| Compound | Symmetry | System | Method | Remark | Result | measured |
|---|---|---|---|---|---|---|
| cubic silver tetracyanoborate | #215 | +0.75% uniaxial strain along [111] | HSE | - | calculated band gap 6.0 eV | - |
| tetragonal BaAu2Sn2 | #139 | +4.5% shear strain between [110] and [001] | r²SCAN | - | N(E) within ~0.2 eV of E_F 0.434 states/eV per atom; strain energy 4.750 meV/atom; shear stress 1.335 GPa | - |
| tetragonal Ir2PdGe3 | #123 | - | GGA-PBEsol | - | mean atomic volume 15 Å³ per atom | - |
| rhombohedral sodium manganese trichloride | #148 | -3% biaxial strain in the (11-20) plane | HSE | - | mean atomic volume 23 Å³ per atom | unstrained NaMnCl3 (R-3): volume 23.36 Å³/atom (diffraction) |
| SrTiF5 | C2/c | - | r²SCAN | - | magnetic moment 0.1 μB per atom | - |
| CaHgO2 | P63/mmc | - | r²SCAN | - | heat of formation -1.9 eV per atom | - |
| BaGaAlS4 | P4/nbm | - | BLYP | doubtful | m_h* (harmonic average over directions) 0.818 mₑ | - |
| orthorhombic Rb2NaAgTiSe4 | #21 | - | DFT-LDA | - | mean atomic volume 29 Å³ per atom | - |